Simulation summary

Experiment gives Fe4O5 (Cmcm) a volume of 9.94 Å³/atom (diffraction). r2SCAN+U gives Fe₄O₅ (C2/m, monoclinic) a volume per atom of 11.3 Å³ per atom.
HSE06 hybrid DFT gives KLuTiO₄ (P4/nmm, tetragonal) a volume per atom of 13.5 Å³ per atom.
DFT (PBE) gives Dy2Rh3Si (R-3m) a volume per atom of 17.4 Å³ per atom.
r2SCAN+rVV10 gives NaPbTiOsO₆ (F-43m, cubic) a volume per atom of 11.7 Å³ per atom.
DFT (PBE) predicts that Ti4Cu5B6 (Cmmm) has a volume per atom of 10.3 Å³ per atom.
In experiments on NaCuO2 (C2/m), the volume is 11.44 Å³/atom (diffraction). r2SCAN meta-GGA gives NaCuO₂ (Fd-3m, cubic) a volume per atom of 9.9 Å³ per atom.
r2SCAN+U+rVV10 gives FeMoI₅ (C2/m, monoclinic) a volume per atom of 37.9 Å³ per atom.
r2SCAN+U predicts that CdNi3O6 (R3) has a volume per atom of 9.9 Å³ per atom.
r2SCAN meta-GGA predicts that Sr₄AgPSe₂ (Cmmm, orthorhombic) has a volume per atom of 31.8 Å³ per atom.
r2SCAN meta-GGA gives Ni6BeP2 (P-62m) a volume per atom of 10.3 Å³ per atom.
HSEsol predicts that Cs₂CuSbBr₆ (Amm2, orthorhombic) has a volume per atom of 34.0 Å³ per atom.
Measurements on AgSnF6 (P-1) find a volume of 14.73 Å³/atom (diffraction). r2SCAN+rVV10 predicts that AgSnF6 (P-1) has a volume per atom of 13.9 Å³ per atom.
Experiment gives PbF2 (Fm-3m) a volume of 17.38 Å³/atom (diffraction). r2SCAN meta-GGA predicts that PbF2 (P4/nmm) has a volume per atom of 15.6 Å³ per atom.
r2SCAN+U+rVV10 predicts that MnMoBr₆ (P312, trigonal) has a volume per atom of 27.9 Å³ per atom.
r2SCAN meta-GGA gives SmCd₄In (F-43m, cubic) a volume per atom of 24.2 Å³ per atom.
r2SCAN meta-GGA predicts that BaSrCa2 (P4/mmm) has a volume per atom of 52.0 Å³ per atom.